With r2SCAN, we obtain for Ba2LaYPd4 in P2/c a shear elastic modulus of 16 GPa and a Young's modulus (Y) of 41 GPa. With r2SCAN+rVV10, we obtain for orthorhombic Bi2SiS4 in #68 a shear elastic modulus of 16 GPa and a Young's modulus (Y) of 43 GPa. Calculations on orthorhombic Al6Ni9Si10 in #44 with r2SCAN yield a shear elastic modulus of 88 GPa and a Young's modulus (Y) of 224 GPa. Calculations on cubic Pd2Zr3LiN in #227 with r2SCAN yield a shear elastic modulus of 61 GPa and a Young's modulus (Y) of 161 GPa. With r2SCAN+U, we obtain for Ni12Rh2O15 in C2/m a shear elastic modulus of 99 GPa and a Young's modulus (Y) of 254 GPa. With r2SCAN, we obtain for CoNbO4 in I41md a shear elastic modulus of 111 GPa and a Young's modulus (Y) of 288 GPa. With r2SCAN, we obtain for cubic TiPbBa2O6 in #225 a shear elastic modulus of 90 GPa and a Young's modulus (Y) of 225 GPa. Calculations on rhombohedral MgNa4Cl6 in #167 with r2SCAN yield a shear elastic modulus of 7 GPa and a Young's modulus (Y) of 18 GPa. With r2SCAN+U, we obtain for Cs3FeMo2(SO4)6 in P-3 a shear elastic modulus of 19 GPa and a Young's modulus (Y) of 47 GPa. Calculations on Ni16Mn6Si7 G-phase with r2SCAN yield a shear elastic modulus of 93 GPa and a Young's modulus (Y) of 238 GPa. In the lab, Ni16Mn6Si7 (Fm-3m) shows a Young's modulus of 220 GPa (polycrystal, Berkovich nanoindentation). With r2SCAN, we obtain for NaNb9C6Se6 in P-31m a shear elastic modulus of 46 GPa and a Young's modulus (Y) of 115 GPa. Calculations on monoclinic ZrHf2O5Se in #14 with r2SCAN+rVV10 yield a shear elastic modulus of 89 GPa and a Young's modulus (Y) of 227 GPa. Calculations on Co2NbSn in Fm-3m with r2SCAN yield a shear elastic modulus of 86 GPa and a Young's modulus (Y) of 223 GPa. With r2SCAN, we obtain for hexagonal Zr4AsN3 in #194 a shear elastic modulus of 132 GPa and a Young's modulus (Y) of 329 GPa. Calculations on orthorhombic CsSbSe3 in #71 with r2SCAN+rVV10 yield a shear elastic modulus of 6 GPa and a Young's modulus (Y) of 16 GPa. Calculations on trigonal Au12Ba2Ge7 in #147 with r2SCAN yield a shear elastic modulus of 18 GPa and a Young's modulus (Y) of 51 GPa.